DFT results

We ran r2SCAN on Ra2AsI [R-3m] (-2% uniaxial strain along [11-20]) (remark: without LO-TO splitting) and found that its maximum zone-center phonon frequency (no LO-TO splitting) is 133 cm-1.
When IrPdCuGa [F-43m] (+2% biaxial strain in the (001) plane, other dimensions held) is calculated with HSE06 (remark: without LO-TO splitting), the maximum zone-center phonon frequency (no LO-TO splitting) is 198 cm-1.
When M-YTaO4 [C2/c] (at 3 GPa) is calculated with r2SCAN (remark: without LO-TO splitting), the maximum zone-center phonon frequency (no LO-TO splitting) is 829 cm-1. In the lab, YTaO4 (C2/c) at ambient pressure shows a highest zone-centre phonon of 825 cm⁻¹ (powder, Raman at room temperature).
When BaAgGe3 [I4mm] is calculated with rev-vdW-DF2 (remark: without LO-TO splitting), the maximum zone-center phonon frequency (no LO-TO splitting) is 179 cm-1.
When Y3SiC [Pm-3m] is calculated with PBEsol (remark: without LO-TO splitting), the maximum zone-center phonon frequency (no LO-TO splitting) is 460 cm-1.
We ran PBEsol on In2GaBi3 [Cm] (remark: without LO-TO splitting) and found that its maximum zone-center phonon frequency (no LO-TO splitting) is 120 cm-1.
When TaRuFe4 [F-43m] is calculated with PBEsol (remark: without LO-TO splitting), the maximum zone-center phonon frequency (no LO-TO splitting) is 398 cm-1.
We ran PBEsol on Ca2LaFeO6 [Fm-3m] (remark: not the ground state; without LO-TO splitting) and found that its maximum zone-center phonon frequency (no LO-TO splitting) is 786 cm-1.
When sodium gallium hydride [Cmcm] is calculated with GAM (remark: without LO-TO splitting), the maximum zone-center phonon frequency (no LO-TO splitting) is 1778 cm-1.
We ran SevenNet-l3i5 (machine-learned potential) on LaPdAgGa2 [I-4m2] (remark: without LO-TO splitting) and found that its maximum zone-center phonon frequency (no LO-TO splitting) is 191 cm-1.
When lanthanum hafnate [C2/m] is calculated with MACE-MPA-0+D3(BJ) (machine-learned potential) (remark: without LO-TO splitting), the maximum zone-center phonon frequency (no LO-TO splitting) is 719 cm-1. As measured, La2Hf2O7 (pyrochlore, Fd-3m) has a highest zone-centre phonon of 755 cm⁻¹ (powder, highest Raman-active mode, F2g, Raman spectroscopy).
We ran PBEsol on W3RuN4 [P-3m1] (remark: without LO-TO splitting) and found that its maximum zone-center phonon frequency (no LO-TO splitting) is 626 cm-1.
We ran r2SCAN on LaHgSbO [P4/nmm] (same cell size and shape as LaHgAsO) (remark: without LO-TO splitting) and found that its maximum zone-center phonon frequency (no LO-TO splitting) is 379 cm-1.
When Ca2N2H [C2/c] (on the lattice of Ba2N2H) is calculated with PET-OMat-S (machine-learned potential) (remark: without LO-TO splitting), the maximum zone-center phonon frequency (no LO-TO splitting) is 1110 cm-1.
When Li2HfP2 [P-3m1] is calculated with BEEF-vdW (remark: doubtful: the pseudopotential, basis or grid may have caused an error; without LO-TO splitting), the maximum zone-center phonon frequency (no LO-TO splitting) is 371 cm-1.
We ran N12 on Cs2SnCl5I [I4mm] (same cell size and shape as Cs2GeCl5I) (remark: without LO-TO splitting) and found that its maximum zone-center phonon frequency (no LO-TO splitting) is 290 cm-1.
When KLaO2 [P63/mmc] is calculated with r2SCAN (remark: without LO-TO splitting), the maximum zone-center phonon frequency (no LO-TO splitting) is 443 cm-1.
When ScZnAg2 [P4mm] is calculated with SevenNet-0 (machine-learned potential) (remark: without LO-TO splitting), the maximum zone-center phonon frequency (no LO-TO splitting) is 197 cm-1.
When HgBe3Se3Te [P3m1] is calculated with PBEsol (remark: without LO-TO splitting), the maximum zone-center phonon frequency (no LO-TO splitting) is 537 cm-1.
When ordered CuGaSe0.5Te1.5 [C2] ((001) biaxial strain, ε = -3.6%) is calculated with HSE06 (remark: without LO-TO splitting), the maximum zone-center phonon frequency (no LO-TO splitting) is 243 cm-1.
When rutile ruthenium dioxide (+3% biaxial (110) strain at constant perpendicular cell length) is calculated with GFN1-xTB (tight binding) (remark: without LO-TO splitting), the maximum zone-center phonon frequency (no LO-TO splitting) is 506 cm-1. In experiments on unstrained RuO2 (rutile, P42/mnm), the highest zone-centre phonon is 716 cm⁻¹ (single crystal, B2g, highest of Raman-active modes only, Raman scattering).
We ran PBEsol on MgSr2Zn [P4/mmm] (remark: without LO-TO splitting) and found that its maximum zone-center phonon frequency (no LO-TO splitting) is 167 cm-1.
We ran r2SCAN on ordered In0.8Al0.2Sb [Imm2] (remark: without LO-TO splitting) and found that its maximum zone-center phonon frequency (no LO-TO splitting) is 301 cm-1.
We ran PET-OMAD-S (machine-learned potential) on TaNbNi2 [P4/mmm] (remark: without LO-TO splitting) and found that its maximum zone-center phonon frequency (no LO-TO splitting) is 222 cm-1.
When HfWSe2Te2 [P-6m2] is calculated with r²SCAN+rVV10 (remark: without LO-TO splitting), the maximum zone-center phonon frequency (no LO-TO splitting) is 279 cm-1.
We ran PBEsol on VRh [Pm-3m] (same cell size and shape as VCo) (remark: without LO-TO splitting) and found that its maximum zone-center phonon frequency (no LO-TO splitting) is 232 cm-1.
When ilmenite-type calcium stannate (-1% uniaxial strain parallel to [11-20]) is calculated with MACE-MPA-0 (machine-learned potential) (remark: without LO-TO splitting), the maximum zone-center phonon frequency (no LO-TO splitting) is 585 cm-1.
We ran PBEsol on HfVC [Pmn21] (remark: without LO-TO splitting) and found that its maximum zone-center phonon frequency (no LO-TO splitting) is 660 cm-1.
When Ni3Cu [P4/mmm] is calculated with EAM (force field) (remark: without LO-TO splitting), the maximum zone-center phonon frequency (no LO-TO splitting) is 312 cm-1.
When ordered YTe0.5S0.5 [P63/mmc] is calculated with PBEsol (remark: without LO-TO splitting), the maximum zone-center phonon frequency (no LO-TO splitting) is 322 cm-1.
We ran PBEsol on PbZn3TeSe3 [Pm] (remark: without LO-TO splitting) and found that its maximum zone-center phonon frequency (no LO-TO splitting) is 222 cm-1.
When 3C-silicon carbide (+1% biaxial (111) strain at constant perpendicular cell length) is calculated with GFN1-xTB (tight binding) (remark: without LO-TO splitting), the maximum zone-center phonon frequency (no LO-TO splitting) is 674 cm-1. Experiment gives unstrained SiC (3C (zinc blende), F-43m) a highest zone-centre phonon of 797.5 cm⁻¹ (292 K, FTIR reflectance).